Li2CaGeO4 (I-42m), (110) surface / HSE06, as a correction to r²SCAN+rVV10 / IP (HSE06) 5.91 eV / E_vac − EC (HSE06) -0.26 eV
cubic rubidium selenide / HSE06 / volume per atom 43.7 Å3/atom; vs experiment: volume = 42.97 Å³/atom (diffraction)
Ba₃SbBO₃ (No. 194) / r²SCAN / volume per atom 24.8 Å3/atom
Ga8As7P (F-43m) / DD-r²SCANH with spin-orbit coupling / calculated Eg 1.42 eV
BaV₂O₆ (barium metavanadate) (No. 21) / HSEsol / enthalpy of formation -2.75 eV per atom; vs experiment: formation enthalpy = -2280 kJ/mol (298 K, thermochemical tables)
CuMg₂GaSe₄ (No. 31) / r²SCAN+rVV10 / calculated Eg 1.53 eV
HeV₅₄ (No. 115), non-spin-polarized / r²SCAN / enthalpy of formation 0.06 eV per atom
MgZrPt₆ (No. 123), (113) face / r²SCAN / γ_surf 2.06 J/m2
Zr₃₀RuSn₁₈Si₅ (No. 166) / r²SCAN / volume per atom 21.3 Å3/atom
Ta₅Au (No. 65), neutral point defect Vac_Ta / r²SCAN / vacancy formation energy of the least electronegative element 1.95 eV / total magnetic moment difference (cell with one vacancy minus perfect cell) 0.00 μ_B
Li₄GaGe (No. 191) / r²SCAN / calculated Eg 0.00 eV
BaCa₃Pb₂O₈ (No. 6), (110) face / r²SCAN / γ_surf 0.86 J/m2